Calculated properties

With HSE06@PBE, we obtain for ordered Ga0.75Al0.25N in P3m1 (under biaxial strain of +0.5% in the (10-10) plane) a computed minimum direct energy gap of 3.550 eV. Experimentally, Ga0.75Al0.25N (alloy, P63mc) has a band gap of 3.95 eV (film, 106 nm, 300 K, spectroscopic ellipsometry).
With PBEsol, we obtain for ordered In0.5Al0.5As0.5Sb0.5 in P-4m2 (remark: doubtful: the gap is so narrow that the bands may be crossed or inverted) a computed minimum direct energy gap of 0.036 eV.
With r2SCAN+rVV10, we obtain for NaMgF3 in Cmcm (started as Cmc21) a computed minimum direct energy gap of 7.939 eV.
Calculations on HfSnO4 in P2/c with r2SCAN yield a computed minimum direct energy gap of 4.133 eV.
Calculations on cubic K2SnBr6 with LDA yield a computed minimum direct energy gap of 0.990 eV.
Calculations on YInN2 in P-3m1 with HSE06@PBE yield a computed minimum direct energy gap of 1.957 eV.
Calculations on ordered Mg0.5Zn0.5SiN2 in Pc with HSE06@PBE yield a computed minimum direct energy gap of 5.537 eV.
Calculations on InGaAl2N4 in Pmm2 with HSE06@PBE yield a computed minimum direct energy gap of 2.973 eV.
Calculations on Ga3PAs2 in P3m1 (+0.75% biaxial strain in the (0001) plane) with HSE06@PBE (remark: doubtful: the k-mesh, or the interpolation on it, may be too coarse) yield a computed minimum direct energy gap of 1.194 eV.
With GLLB-SC, we obtain for ordered Zr0.25Ti0.75O2 in P-4m2 (P = 16 GPa) a computed minimum direct energy gap of 4.333 eV.
Calculations on ordered YTa0.5Nb0.5O4 in C2 (+0.75% uniaxial deformation along [001]) with PBEsol yield a computed minimum direct energy gap of 3.896 eV.
With revPBE, we obtain for SnSiO4 in Cmmm (on the lattice of SnGeO4) a computed minimum direct energy gap of 0.825 eV.
With GW (G0W0@LDA), we obtain for cubic perovskite PbSnO3 in Pm-3m a computed minimum direct energy gap of 3.509 eV. Measurements on PbSnO3 (Fd-3m) find a band gap of 2.8 eV (powder, UV-vis diffuse reflectance).
Calculations on a 2D sheet of AlBN2 with PBE+D3 yield a computed minimum direct energy gap of 3.322 eV.
Calculations on Mg2HfTiO6 in Fm-3m with PBE yield a computed minimum direct energy gap of 1.118 eV.
With PBE+D3(BJ), we obtain for ordered MoTe0.75S1.25 in Cm (-1.5% biaxial strain in (100), no Poisson relaxation) a computed minimum direct energy gap of 0.872 eV.
Calculations on Ca2SnZrO6 in Fm-3m with HSE06 yield a computed minimum direct energy gap of 5.416 eV.
Calculations on ordered Hf0.5Zr0.5GeO4 in I-4 (+1% uniaxial deformation along [110]) with GLLB-SC yield a computed minimum direct energy gap of 6.601 eV.
Calculations on AlB3N4 in Imm2 (at 1.5 GPa) with r2SCAN+rVV10 yield a computed minimum direct energy gap of 3.475 eV.
With r2SCAN, we obtain for ordered Sr0.5Ca0.5HfO3 in I-42m (under biaxial strain of -2.4% in the (001) plane) a computed minimum direct energy gap of 4.760 eV.
With r2SCAN, we obtain for ordered AlAs0.5Sb0.5 in P3m1 (under biaxial strain of -2% in the (0001) plane) a computed minimum direct energy gap of 0.988 eV.
With HSE06, we obtain for SrPbZrHfO6 in I-4 a computed minimum direct energy gap of 4.573 eV.
With vdW-DF-cx, we obtain for Zn3SSeTe in P3m1 a computed minimum direct energy gap of 0.461 eV.
With B3PW91, we obtain for Cu3TeS3Cl in R3m a computed minimum direct energy gap of 1.951 eV.
With PBEsol, we obtain for ScGaO3 in R32 (P = 8 GPa) a computed minimum direct energy gap of 4.119 eV.
Calculations on Li2BiAsF12 in P-1 (-0.5% uniaxial deformation along [001]) with HSE06@PBE yield a computed minimum direct energy gap of 4.925 eV.
With r2SCANh, we obtain for ordered Sc0.5Al0.5N in P4/mmm (+2% biaxial strain in (110), no Poisson relaxation) a computed minimum direct energy gap of 1.888 eV.
Calculations on CsCaH3 in Pm-3m (-1% biaxial strain in the (111) plane) with PBEsol yield a computed minimum direct energy gap of 2.757 eV.
With HSE06@PBE, we obtain for MgAl2O4 in Imma a computed minimum direct energy gap of 6.583 eV.
Calculations on Al5InN6 in P31m with HSE06@PBE yield a computed minimum direct energy gap of 4.347 eV.
Calculations on MgBi2TiO6 in R-3 (under biaxial strain of -1.5% in the (0001) plane) with B3LYP yield a computed minimum direct energy gap of 4.099 eV.
With GFN1-xTB (tight binding), we obtain for 15R-SiC in R3m a computed minimum direct energy gap of 3.172 eV. As measured, SiC (3C, F-43m) has a smallest direct gap of 5.8 eV (X5v-X1c critical point transition, assigned with band calculation, reflectivity).